First-principles data

* Fe3GaAl2 (P63/mmc), (10-12) surface: r2SCAN meta-GGA work function 4.25 eV
* monoclinic bismuth dioxide (C2/c, #15), (31-1) face, against: water: r2SCAN+rVV10 (remark: a learned potential puts a cut that couldn't be used 0.19 J/m² lower) semi-local DFT ionization potential (IP) 7.31 eV, depth of the conduction band minimum below the vacuum level in semilocal DFT 5.68 eV
* monoclinic ordered K0.5Na1.5Ga2Se3 (C2/m, #12): HSE06 hybrid DFT calculated band-gap energy 2.13 eV
* alpha-PtO2 (P-3m1), N on O's site: r2SCAN+rVV10, against HSE06's band edges min(ET − EV, EC − ET) for the deepest defect level 1.17 eV, donor transition level below the conduction band minimum 2.37 eV, energy of the defect's acceptor level (E_VBM = 0) 1.80 eV, classical energy barrier to non-radiative capture at the defect 1.87 eV, acceptor PL peak energy 1.50 eV
* rhombohedral Tl2PbW2O8 (R-3m, #166), (0001) face: band alignment (HSE06, as a correction to r2SCAN+rVV10) (remark: the crystal distorts in a learned potential) lowest carrier injection barrier from GaAs calculated with the HSE06 hybrid functional 0.74 eV, HSE06 valence band offset (hole barrier) from GaAs at the most stable surface 0.74 eV, HSE06 CBO vs. GaAs at the lowest-energy facet 2.28 eV
* tetragonal Dy2PtAl4Si2 (I4/mmm, #139), (001) face: r2SCAN meta-GGA surface energy σ 1.28 J/m²
* orthorhombic Ba4Ti3O10 (Fmm2, #42): the study of doping limits (r2SCAN, against HSE06's band edges) upper limit of the Fermi level under n-type doping, measured down from the CBM -0.71 eV, VBM-referenced Fermi energy at the hole-doping limit 1.13 eV
* rhombohedral Cs2TiW3O12 (R-3m, #166): HSE06 hybrid DFT calculated minimum vertical gap between the valence and conduction bands 3.96 eV, calculated SOC-corrected band gap 3.68 eV; vs measured: CsTi0.5W1.5O6 (alloy, Fd-3m): band gap 3.5 eV (diffuse reflectance)
* HfRe2 (P63/mmc), (0001) surface: r2SCAN meta-GGA (remark: on (0001), with the saddle 0.99 eV below the gas) activation barrier Ea for dissociative adsorption of H2O(g) calculated with the r2SCAN functional 0.00 eV
* hexagonal V64Al31GeC32 (P-6m2, #187): r2SCAN meta-GGA crystal density 5.00 g/cm^3, energy above the convex hull of competing phases 0 meV atom⁻¹, cohesive energy Ec 5.73 eV/atom, density of states at the Fermi level 0.58 per eV per atom
* Sr16Ni15RhO48 (Cm): r2SCAN+U bulk modulus B 95 GPa
* LuSi2 (I4/mmm): r2SCAN meta-GGA (remark: the magnetic order is undecided) net magnetization 0.08 μB/atom
* Ca2SiSe4 (Pnma): the study of doping limits (r2SCAN+rVV10, against HSE06's band edges) VBM-referenced Fermi energy at the hole-doping limit 0.07 eV
* triclinic TlCu7Ga8O16 (P1, #1), (010) face: r2SCAN meta-GGA (remark: may be polar) surface energy σ 0.73 J/m²
* orthorhombic Ga3O3N (Ima2, #46): r2SCAN meta-GGA bulk modulus B 211 GPa
* tetragonal Ag2SeF6 (P42/mnm, #136): r2SCAN meta-GGA energy of the self-trapped electron level below the conduction band edge 3.16 eV, energy gain on self-trapping of an excess electron 1.46 eV, EST (electron localised on a metal or metalloid) 0.00 eV
* rhombohedral Ta2V3Mn (R-3m, #166): DFT (PBEsol) cell volume per atom 14.1 Å^3/atom
* cubic La4As3 (I-43d, #220): r2SCAN+rVV10 cell volume per atom 27.6 Å^3/atom
* monoclinic ordered Mg0.5Cd0.5Te0.25Se0.75 (C2, #5): the study of doping limits (r2SCAN+rVV10, against HSE06's band edges) upper limit of the Fermi level under n-type doping, measured down from the CBM -0.28 eV, VBM-referenced Fermi energy at the hole-doping limit 0.16 eV, lesser of the p-type doping limit above EV and the n-type doping limit below EC -0.28 eV
* orthorhombic CuHg2InS4 (Pmn21, #31), (100) face: r2SCAN+rVV10 surface energy σ 0.47 J/m²
* cubic tantalum monoxide (Pm-3m, #221), without spin polarization: r2SCAN meta-GGA crystal density 13.17 g/cm^3, cohesive energy Ec 7.56 eV/atom, density of states at the Fermi level 0.266 per eV per atom
* CaWO4 (P2/c): r2SCAN+U (remark: without LO-TO splitting) highest phonon wavenumber at q = 0 (without LO–TO splitting) 910 1/cm; vs measured: CaWO4 (scheelite, I41/a): highest zone-centre phonon 912 cm⁻¹ (single crystal, Raman, Ag mode)
* orthorhombic BaCoSi2 (Pmmn, #59): r2SCAN meta-GGA minimum swap energy ΔE_swap over pairs of unlike atoms 1.90 eV
* hexagonal Eu3Ge5 (P-62m, #189): r2SCAN meta-GGA crystal density 6.96 g/cm^3, energy above the convex hull of competing phases -7 meV atom⁻¹, cohesive energy Ec 3.91 eV/atom, density of states at the Fermi level 0.64 per eV per atom
* hexagonal Ag7AuAl8O16 (P-6m2, #187): r2SCAN meta-GGA ion-clamped dielectric constant (r²SCAN) 5.47
* hexagonal BaMg(BO3)F (P-6, #174): HSE06 hybrid DFT ΔEf -3.08 eV/atom
* HfNi4Pd (F-43m): r2SCAN meta-GGA shear modulus G 101 GPa, Young's modulus (Y) 260 GPa
* rhombohedral Tl2Zr(BO3)2 (R-3m, #166): r2SCAN meta-GGA crystal density 6.46 g/cm^3, energy above the convex hull of competing phases -2 meV atom⁻¹, cohesive energy Ec 6.00 eV/atom
* rhombohedral La3Pd4 (R-3, #148): r2SCAN+rVV10 cell volume per atom 23.1 Å^3/atom
* monoclinic Ba4HgSn11O16 (Pm, #6), (001) face: r2SCAN meta-GGA surface energy σ 0.38 J/m²
* Mg11Zn24BeO36 (Fmm2): r2SCANh ΔEf -2.05 eV/atom
* Fe2IrB2 (P4/mbm), (201) surface: r2SCAN meta-GGA surface energy σ 2.16 J/m²